{"compound": "Y2PdCuAl4", "space_group": "Amm2", "system": "(010) surface, 6.4 Å film", "method": "HSE06", "theoretical band gap [eV]": 0.0}
{"compound": "fluorite cerium dioxide", "system": "(111) surface, 9.3 Å thick", "method": "HSE06", "theoretical band gap [eV]": 3.6, "expt.": "bulk CeO2 (fluorite, Fm-3m): band gap 3.23 eV (diffuse reflectance)"}
{"compound": "Y-Ni-Sn-Al compound YNi₄SnAl₂", "space_group": "C2/m, monoclinic", "method": "HSE06", "theoretical band gap [eV]": 0.0}
{"compound": "Hf-Zr-Nb compound HfZr₃Nb", "space_group": "P-1, triclinic", "method": "HSE06", "theoretical band gap [eV]": 0.0}
{"compound": "Cu4Ge2S2TeSe3", "space_group": "P1", "method": "r²SCAN", "theoretical band gap [eV]": 0.0}
{"compound": "Ba-Rh-Au-Zn compound Ba₄Rh₂AuZn", "space_group": "P-6m2, hexagonal", "system": "(11-20) surface, 11.3 Å thick", "method": "GGA-PBEsol", "theoretical band gap [eV]": 0.0}
{"compound": "TiSi2O6", "space_group": "Cc", "method": "HSE06", "theoretical band gap [eV]": 6.2}
{"compound": "TaIrZn2", "space_group": "I-4m2", "method": "HSE06", "theoretical band gap [eV]": 0.5}